DFT results

TiWO5 (Pm) was studied in r2SCAN, where its DOS within ~0.2 eV of E_F equals 0.082 states/eV per atom.
rhombohedral Ga₄C (R3̄m) was studied in MACE-MPA-0 (machine-learned potential), where its incompressibility equals 40 GPa.
Within GFN1-xTB (tight binding), tetragonal Ga₂PAs (P4̄m2) (+0.5% isotropic strain within the (100) plane) is found to have an E_strained − E_unstrained of 0.407 meV per atom and a half-trace of the in-plane stress tensor (compression negative) of 0.591 GPa.
trigonal Ge₅Si₇ (P3m1) was studied in PW91 (remark: doubtful: it includes the strain energy of another functional's geometry), where its formation energy from the elements equals 0.05 eV per atom.
A 2D sheet of ReSSe was studied in LDA (remark: doubtful), where its WF equals 4.58 eV.
Within LDA (VWN), ScGaN2 (P3m1) is found to have an electron effective mass of 0.22 m_e.
hexagonal MgZn (P6₃/mmc) was studied in PBEsol, where its DOS within ~0.4 eV of E_F equals 0.333 states/eV per atom.
Within revPBE, tetragonal BaSrZr₂O₆ (P4/mmm) (remark: doubtful: it includes the strain energy of another functional's geometry) is found to have a formation energy from the elements of -3.11 eV per atom.
trigonal HfW₂MoN₄ (P3m1) (strained +4.5% in shear between [11̄00] and [112̄0]) was studied in PBE, where its average distance from each atom to its closest neighbor equals 2.190 Å, its minimum distance from Hf to its nearest neighbors equals 2.255 Å and its longest Hf–neighbour distance in the first coordination sphere equals 2.289 Å.
Within vdW-DF2, hexagonal LaYCo₆Sn₄ (P6/mmm) (remark: doubtful) is found to have a DOS within ~0.4 eV of E_F of 1.059 states/eV per atom.
Within PBE, orthorhombic Ni₂InBi (Immm) is found to have a calculated density of 10.32 g/cm³, an average distance from each atom to its closest neighbor of 2.787 Å, a unit cell dimension a of 4.542 Å, a b lattice parameter of 4.764 Å, a unit-cell parameter c of 6.558 Å and an avg. NN distance at the Bi site (14 neighbors) of 3.036 Å.
rhombohedral BiScO₃ (R3m) was studied in GW (G₀W₀@PBEsol), where its calculated minimum direct energy gap equals 4.457 eV.
Within PBE, tetragonal Li₄NbO₄ (I4/m) (+3% uniaxial strain parallel to [100]) is found to have an E_strained − E_unstrained of 2.223 meV per atom and a σ_uniaxial (tensile > 0) of 2.200 GPa.
triclinic CdHgZn₂S₄ (P1) (ordered P1 structure with 58% unlike-atom pairs) was studied in PBEsol, where its atomic volume equals 22.0 Å3/atom.
Within rev-vdW-DF2, 1T-PtTe₂ is found to have an atomic volume of 26.3 Å3/atom. In experiments on it, the volume is 24.43 Å³/atom (diffraction).
Within SevenNet-0 (machine-learned potential), tetragonal MgAl₂ZrO₆ (P4/mmm) is found to have an incompressibility of 206 GPa.
Within PBEsol, rhombohedral RbLaAsCl (R3m) is found to have an electron effective mass of 1.01 m_e.
A sheet of Mg2SnBr6 (+1.6% biaxial strain in its plane) was studied in PET-OMat-S (machine-learned potential), where its E_strained − E_unstrained equals 2.482 meV per atom and its avg. in-plane σ_2D (tension > 0) equals 0.506 N/m.
hexagonal HfSiC₂ (P6₃mc) (+3% uniaxial strain parallel to [112̄0]) was studied in PBEsol, where its unit cell dimension a equals 3.354 Å, its unit-cell parameter c equals 10.59 Å, its calculated density equals 7.293 g/cm³, its average distance from each atom to its closest neighbor equals 1.941 Å, its minimum distance from Si to its nearest neighbors equals 1.850 Å and its longest Si–neighbour distance in the first coordination sphere equals 2.035 Å.
Within PBEsol, trigonal CdZn₃S₄ (P3m1) (+1.5% isotropic strain within the (0001) plane) is found to have an electron effective mass of 0.15 m_e.
trigonal K₂Sn₂PSb (P3m1) was studied in rev-vdW-DF2, where its electron effective mass equals 0.52 m_e.
rhombohedral RhPt (R3̄m) was studied in LDA, where its DOS within ~0.2 eV of E_F equals 1.661 states/eV per atom and its mean Fermi velocity ⟨v_F⟩ equals 4.334 10⁵ m/s.
Within PBE, LiI (Fm-3m) (at 4 GPa) (remark: without LO-TO splitting) is found to have a highest Γ-point phonon frequency of 207 cm-1. Experiment gives LiI (Fm-3m) a highest zone-centre phonon of 144 cm⁻¹ (film, far-infrared transmission).
Within r2SCAN+D3(BJ), 2H-WSSe (P6₃mc) (+2% (0001) biaxial strain, out-of-plane dimension fixed) is found to have an E_strained − E_unstrained of 12.59 meV per atom and a half-trace of the in-plane stress tensor (compression negative) of 5.166 GPa.